Calculated properties

compound; space group; system; functional; remark; result; observed
SnTa4C2As; P-6m2; -; r²SCAN+SOC; doubtful: it includes the strain energy of another functional's geometry; E_f -0.55 eV/atom; -
BiInMg; Pnma; (001) surface plane, slab thickness = 12.8 Å; HSE06; doubtful: it includes the strain energy of another functional's geometry; E_surf 0.55 J/m^2; -
Ag4Pt5Ti3; Cm; -; r²SCAN; -; near-Fermi-level density of states (DOS, window half-width ≈ 0.4 eV) 0.711 states/eV per atom; -
Ga4Au2Sr3; C2/m; (010) surface plane, slab thickness = 6.7 Å; r²SCAN; -; WF 3.19 eV; -
Hf5Se7Te3; Cm; neutral tellurium self-interstitial, supercell size: 30 atoms; HSE06+D3(BJ); -; "computed largest gap near EF 0.458 eV; computed energy of the lowest unoccupied state relative to the highest occupied state 0.458 eV"; -
Pd5Se; C2/m; (010) surface, 10.8 Å film; WC; -; WF 5.10 eV; -
ZnHgSe2; Cm; (010) surface plane, slab thickness = 4.1 Å; HISS; doubtful: it includes the strain energy of another functional's geometry; E_surf 0.21 J/m^2; -
CoRu5NbTa3; Cm; -; r²SCAN; -; "near-Fermi-level density of states (DOS, window half-width ≈ 0.4 eV) 0.541 states/eV per atom; excess enthalpy over a mechanical mixture of C2/m Nb4Ru5Co and C2/m Ta4Ru5Co 3.731 meV per atom"; -
RbIF; I4/mmm; (101) surface, 8.1 Å film; PBEsol; -; E_surf 0.15 J/m^2; -
Co5Hf2B4; Fmmm; manganese substitutional on cobalt (site 1 of 3), site fraction 1/15; PBEsol; -; substitutional energy 0.40 eV; -
BiAgOS; P4/nmm; -; HSE06+D3; -; computed band gap Eg 1.38 eV; band gap = 1.5 eV (tetragonal ZrSiCuAs type, powder, diffuse reflectance UV-Vis)
Ta4VMo; I4/mmm; -; r²SCAN+D3(BJ)-ATM; -; computed band gap Eg 0.00 eV; -